Simulation summary

With revPBE, we obtain for Pd$_{2}$Co$_{3}$ (R$\bar{3}$m, no. 166) a net magnetization of 1.21 Bohr magnetons per atom. Calculations on Nb3WO8 (Cmmm) (+1.5% biaxial strain in the (100) plane, other dimensions held) with SCAN yield a DOS near E$_{F}$ (about ±0.4 eV) of 0.412 states/eV per atom. Calculations on ordered Sr$_{0.5}$Ca$_{0.5}$HfO$_{3}$ (P4/mmm, no. 123) with DFT-PBE (remark: doubtful) yield a hole eff. mass (directional harmonic avg.) of 1.287 m₀. With DFT-PBEsol, we obtain for Sn2InTaO6 (P4/mmm) a conduction-band effective mass of 0.25 m₀. Calculations on Al$_{2}$GaAs$_{3}$ (I$\bar{4}$m2, no. 119) (+3% biaxial strain in the (110) plane, other dimensions held) with HSE06@PBE yield a calculated smallest valence-to-conduction band gap at the same k-point of 1.712 eV. With DFT-r2SCAN, we obtain for LiAgF$_{2}$ (Pmn2$_{1}$, no. 31) a V/N of 12.7 Å3/atom. Experiment gives unstrained Mg2SiO4 (Pnma) a volume of 10.37 Å³/atom (295 K, diffraction). With DFT-PBE, we obtain for forsterite (Mg2SiO4) (Pnma) (-0.75% uniaxial strain along [100]) a V/N of 10.6 Å3/atom. Calculations on ordered WS$_{0.5}$SeTe$_{0.5}$ (P3m1, no. 156) (P3m1 order with 10% unlike pairs) with PET-MAD-S 1.6+D3(BJ) (machine-learned potential) yield a V/N of 21.0 Å3/atom. With DFT-PBE, we obtain for Ca2Cu6P5 (I4/mmm) (+2% biaxial strain in the (001) plane, other dimensions held) a DOS near E$_{F}$ (about ±0.4 eV) of 0.213 states/eV per atom and a total energy per atom referenced to zero strain of 6.331 meV/atom. Calculations on ZrV$_{3}$N$_{4}$ (Pm$\bar{3}$m, no. 221) (on the lattice of Hf3ZrN4) with DFT-r2SCAN yield a DOS near E$_{F}$ (about ±0.2 eV) of 1.047 states/eV per atom, a spin polarization ratio near the Fermi energy of 88.29 % and a max. atomic spin moment m$_{s}$ of 1.767 Bohr magnetons. Calculations on Hf3TiO8 (P-4m2) with PET-MAD-S 1.6+D3(BJ) (machine-learned potential) yield a V/N of 10.7 Å3/atom. With PBE+D3(BJ), we obtain for Sn$_{3}$SSe$_{5}$ (P3m1, no. 156) a V/N of 24.9 Å3/atom.